* SC16 aluminum arsenide: DFT (PBE) volume 22 Å³/atom [lab value: AlAs (F-43m): volume 22.67 Å³/atom (diffraction)]
* lithium bismuthide [P63/mmc]: DFT-LDA computed band gap 0.3 eV [lab value: Li3Bi (Fm-3m): band gap 0.7 eV (thermal gap)]
* BaCaSb4 [Pm], (001) biaxial strain, ε = -0.8%: DFT (PBE) lattice constant a 4.822 Å, lattice constant b 4.338 Å, lattice constant c 9.568 Å, density 5.651 g/cm³, mean distance to the nearest neighbour 3.115 Å, shortest distance from Ca to its first shell of neighbours 3.298 Å
* rock-salt rubidium chloride: RPBE electron effective mass 0.47 m_e [lab value: electron mass 1.038 m_e (polaron mass, low temperature, cyclotron resonance)]
* TiF2Cl2 [Cmmm], (010) biaxial strain, ε = -0.5%: rev-vdW-DF2 volume 23 Å³/atom
* Sr2YInSe5 [Cmc21]: DFT (r2SCAN) computed band gap 1.8 eV
* CaAgGaSb2 [P3m1], (0001) biaxial strain, ε = -2%: DFT-LDA density of states within about 0.2 eV of the Fermi level 0.293 states/eV per atom
* InS [R3m]: PBE+D3(BJ) lowest optical phonon at the zone centre (negative if imaginary) 45.71 cm⁻¹
* Hg2SSe [Cm], +1.6% biaxial strain in the (010) plane: DFT (PBEsol) volume 28 Å³/atom
* Sr2ZrNbO6 [P4/mmm]: AM05 volume 14 Å³/atom
* BiSbSe3, sheet: MS2 (remark: doubtful: it includes the strain energy of another functional's geometry) formation energy -0.3 eV/atom
* bismuth monotelluride [P-3m1]: MACE-MPA-0+D3(BJ) (machine-learned potential) volume 34 Å³/atom [lab value: volume 33.94 Å³/atom (diffraction)]